formula, space group, case, experiment, method, remark, volume [Å³ per atom]
Lu2Si2O7, C2/m, +3% biaxial strain in the (001) plane, "unstrained Lu2Si2O7 (C2/m): volume = 12.51 Å³/atom (293 K, diffraction)", GGA-PBE, -, 13.0
Ta3NiSi4, Pm, -, -, PET-OMat-S (machine-learned potential), -, 14.7
alpha-SnS, Pnma, +0.5% uniaxial strain along [001], unstrained SnS (Pnma): volume = 24.54 Å³/atom (diffraction), rev-vdW-DF2, -, 24.7
Bi₈Se₃Te, P3m1, -, -, LDA, -, 30.8
Ru₅W₄Ti, P4/mmm, -, -, GGA-PBEsol, -, 14.5
ZrSnO4, P2/c, -, -, GGA-PBEsol, -, 14.3
ZrAgGe, I4/mmm, +0.5% uniaxial strain along [110], -, PET-MAD-S 1.6 (machine-learned potential), -, 18.5
Mo₃W₂Ta, Pm, "ε_[100] = -0.75%, uniaxial", -, EAM (force field), -, 16.0
Al₄AsPSb₂, Pm, at 3 gigapascals, -, GGA-PBE, -, 24.7
CuSbPBr, P3m1, -, -, optB88-vdW, -, 23.0
ZnCdS₂, P3m1, -, -, PET-OMAD-S (machine-learned potential), -, 21.9
ScInCu₂O₄, P312, -, -, GGA-PBE, -, 13.6
NaHSO4, P21/c, -, -, GGA-PBE, -, 12.5
ZnMg₃O₄, Pmmm, -, -, WC, -, 9.6
Ni₃Pt₃RuMn, P4mm, +3% (001) biaxial strain, -, SevenNet-0 (machine-learned potential), doubtful: it relaxed to a cell whose proportions differ from the given one's by over 8%, 13.3
SnMgLi₂Y₂, P-6m2, -, -, LDA, -, 22.9
2H-SiC, -, "12 GPa, wurtzite starting geometry", SiC (P63mc) at ambient pressure: volume = 10.34 Å³/atom (diffraction), AM05, -, 9.9
PbBrI, P3m1, +1.6% (0001) biaxial strain, -, r²SCAN+rVV10, -, 39.0
AlRu₂Nb, Fm-3m, at 1.5 gigapascals, AlRu2Nb (Fm-3m) at ambient pressure: volume = 14.43 Å³/atom (diffraction), GGA-PBEsol, -, 14.3
MgZnSn2O6, Pm, +1% uniaxial strain along [010], -, GGA-PBEsol, -, 11.8
AlB2-type HfB₂, P6/mmm, -, volume = 9.90 Å³/atom (diffraction), GGA-PBEsol, -, 9.7
Cd₂PCl, P4mm, -, -, LDA, -, 22.1
InB₇N₈, Amm2, at 1 gigapascals, -, GFN1-xTB (tight binding), doubtful: it relaxed to a cell whose proportions differ from the given one's by over 8%, 10.9
W5S6Se4, Cm, -0.8% biaxial strain in the (001) plane, -, PBE+D3(BJ), -, 18.2